Task: estimate the r2SCAN+rVV10 result for SrZnAsP (Imm2, no. 44).
Answer: energy above the convex hull of competing phases 27 meV per atom

Q: What does r2SCAN+rVV10 give for Nb2CO2 (P-3m1, no. 164)?
A: The density is 6.54 g/cm3, the energy above the convex hull of competing phases is 133 meV per atom, the crystal binding energy relative to isolated atoms is 7.23 eV atom⁻¹ and the N(EF) is 0.19 per eV per atom.

Q: What does r2SCAN give for LiSH (lithium bisulfide) (Ama2, no. 40)?
A: The εs is 4.9.

Q: What does r2SCAN, of the electrons alone, at long wavelengths give for Ba2LaVO6 (Cmc21, no. 36)?
A: The real part of the refractive index is 1.878 and the birefringence is 0.087.

Task: estimate the r2SCAN+U+rVV10 result for RbMnCl3 (Pm-3m).
Answer: maximum atomic magnetic moment μ_max 4.45 μB, μ_0M_s 0.00 T and ferromagnetic stabilization energy relative to the lowest competing magnetic order -43 meV per magnetic atom
As measured, RbMnCl3 (phase not stated) has an ordered moment of 3.9 μB (for Mn, 4.2 K, from (100)+(003)+(101) magnetic lines, neutron diffraction).

Task: estimate the r2SCAN result for hexagonal Li2O2 (P63/mmc).
Answer: electronic part of the relative permittivity (εel) 2.88, minimum optical vibrational frequency 136 1/cm, highest Γ-point phonon frequency including LO–TO splitting 835 1/cm and polar coupling factor 1/ε(∞) − 1/ε(0) 0.231

Q: What does r2SCAN give for LiTaWO6 (P-421m)?
A: The atomic volume is 11.3 Å³ per atom.

Q: What does r2SCAN with independent particles and HSE06's gap, at 589 nm give for Li2CuTaS4 (P-42m)?
A: The Δn at 589 nm (for hν < direct Eg) is 0.201 and the sub-direct-gap refractive index n(589 nm) is 2.14.

Q: What does PBEsol give for Ba2Pd (P-3m1, no. 164)?
A: The electron-phonon-coupling-weighted log-average phonon energy is 6.2 meV and the λ × mean-squared phonon energy is 7 meV².

Q: What does HSE06, of the electrons alone, at long wavelengths give for NaBeH3 (Immm, no. 71)?
A: The birefringence is 0.081 and the real part of the refractive index is 1.606.

Q: What does PBE give for SrAl5 (P6/mmm)?
A: The density is 2.93 g/cm3, the energy above the convex hull of competing phases is 51 meV per atom, the crystal binding energy relative to isolated atoms is 3.27 eV atom⁻¹ and the N(EF) is 0.42 per eV per atom.

Task: estimate the r2SCAN+rVV10 result for KBF4 (F-43m).
Answer: atomic volume 14.9 Å³ per atom
As measured, KBF4 (Pnma) has a volume of 11.61 Å³/atom (diffraction).